DFT results

DFT (PBE) predicts that As$_2$Fe (Pnnm) has an atomic volume of 15 A^3/atom. In experiments on As2Fe (Pnnm), the volume is 15.24 Å³/atom (diffraction). HSE06+D3 predicts that CoHO$_2$ (R3m) has an atomic volume of 8 A^3/atom. In experiments on CoHO2 (P63/mmc), the volume is 7.77 Å³/atom (diffraction). r2SCAN meta-GGA gives Hf2Zr2Ag5 (I4/mmm) (no spin) an atomic volume of 20 A^3/atom. HSE06 hybrid DFT predicts that HgNa$_2$Se$_4$Sn (I$\bar{4}$) has an atomic volume of 31 A^3/atom. r2SCAN meta-GGA gives Pt$_8$Rh$_8$Sc$_6$Si$_7$ (Fm$\bar{3}$m) an atomic volume of 15 A^3/atom. r2SCAN+D4 predicts that AsBr2Cl5 (P21) has an atomic volume of 33 A^3/atom. DFT (PBE) gives O$_5$SV (P4/n) an atomic volume of 14 A^3/atom. In experiments on O5SV (Pnma), the volume is 11.70 Å³/atom (292 K, diffraction). HSEsol predicts that AgHgRbTe$_2$ (I$\bar{4}$m2) has an atomic volume of 31 A^3/atom. r2SCAN meta-GGA predicts that BaO$_6$RuSr$_2$ (P2$_1$) has an atomic volume of 15 A^3/atom. r2SCAN+U gives NaCuNiF6 (R3) an atomic volume of 12 A^3/atom. r2SCAN meta-GGA predicts that AlAu$_4$Sn$_5$ (P3m1) has an atomic volume of 23 A^3/atom. r2SCAN meta-GGA predicts that F$_{13}$Fe$_2$Na$_2$ (P$\bar{1}$) has an atomic volume of 13 A^3/atom. r2SCAN+U predicts that F$_6$SnZn (R$\bar{3}$) has an atomic volume of 13 A^3/atom. As measured, F6SnZn (R-3) has a volume of 13.55 Å³/atom (diffraction). r2SCAN meta-GGA predicts that Nb$_7$Os$_4$Re$_4$Ta$_5$ (Pmmm) has an atomic volume of 16 A^3/atom. r2SCAN+U predicts that Ni3MoO6 (C2) has an atomic volume of 11 A^3/atom. r2SCAN meta-GGA gives O$_2$V (P2$_1$/c) an atomic volume of 10 A^3/atom. In the lab, O2V (C2/m) shows a volume of 11.42 Å³/atom (diffraction).